Calculated properties

compound & symmetry & system & measured & method & result \\
\hline
orthorhombic Y2FeCo2 & Cmce & - & - & r2SCAN & shear modulus 26 GPa; Young's modulus 70 GPa \\
YZrN2 & R-3m & - & - & r2SCAN & formation energy -2.0 eV/atom \\
rhombohedral Zr3N2 & R-3c & - & - & vdW-DF-cx & volume 14 Å^3/atom \\
Ca3AlN3 & P21/c & - & - & r2SCAN & r2SCAN-calculated ε_inf 5.27 \\
hexagonal ScZnIn & P-62m & - & - & r2SCAN & volume 20 Å^3/atom \\
Zn2TeSe & P-4m2 & temperature: 300, bands: hse06, carriers: electrons, doping: 19 & - & AMSET (r²SCAN's bands fitted to HSE06's, with spin-orbit coupling) & μe (AMSET, 300 K) 481 cm² V⁻¹ s⁻¹; AMSET electron mobility along the second-best axis at room temperature 471 cm² V⁻¹ s⁻¹; ratio of POP to total scattering rate for electrons in the pristine crystal at room temperature 98 %; polar optical phonon scattering rate of electrons in the pure crystal at room temperature 24.4 per ps; electron drift mobility μ computed using AMSET at a carrier density of 10¹⁹ cm⁻³ and 300 K 399 cm² V⁻¹ s⁻¹; AMSET n-type conductivity at room temperature for n = 10¹⁹ cm⁻³ 639 S/cm \\
orthorhombic Pd4GaSn & Pnma & - & - & r2SCAN & volume 16 Å^3/atom \\
orthorhombic FeAs4 & C2221 & temperature: 300 & - & HSE06 & c-axis lattice thermal conductivity at room temperature from the Boltzmann transport equation with HSE06 13.19 W/mK \\
stannite Cu2CdSnS4 & - & - & - & r²SCAN+rVV10 & formation energy -0.5 eV/atom \\
CuZnBeInSe4 & I-4 & - & - & r²SCAN+rVV10 & shear modulus 31 GPa; Young's modulus 80 GPa \\
K2Sb4S7 & C2/c & - & - & HSE06 & computed bandgap energy 2.1 eV \\
orthorhombic Y6IrCd5 & Immm & - & - & r2SCAN & volume 25 Å^3/atom \\
cubic ordered Mg0.25Cd0.75S & P-43m & - & - & HSEsol & formation energy -1.0 eV/atom \\
MnFeAl & P4/nmm & - & - & r²SCAN+DMFT at 600 K with a fixed double counting & DMFT luminous transmittance of a 10 nm thick metallic film 24 %; energy gap of the paramagnetic phase in the DMFT optical-response calculation 0.0 eV; optical spectral weight ratio SW_DMFT/SW_band (0.5 eV cutoff) 107 %; absorption coefficient at a wavelength of 5000 nm from dynamical mean-field theory 23.5 per μm; DMFT reflectance at 5000 nm 81 %; solar absorptance αs of a planar surface (DMFT) 41.4 % \\
monoclinic Tl2PbZrSe4 & C2/c & - & - & r²SCAN+rVV10 & magnetic moment per atom 0.0 Bohr magnetons per atom \\
γ-Ti3O5 & - & - & Ti3O5 (C2/m): band gap 0.14 eV & r²SCAN+DMFT at 600 K with no U on the anions & optical spectral weight ratio SW_DMFT/SW_band (0.5 eV cutoff) 82 %; DMFT luminous transmittance of a 10 nm thick metallic film 88 %; solar absorptance αs of a planar surface (DMFT) 69.7 %; absorption coefficient at a wavelength of 5000 nm from dynamical mean-field theory 20.4 per μm; DMFT reflectance at 5000 nm 80 %; energy gap of the paramagnetic phase in the DMFT optical-response calculation 0.0 eV \\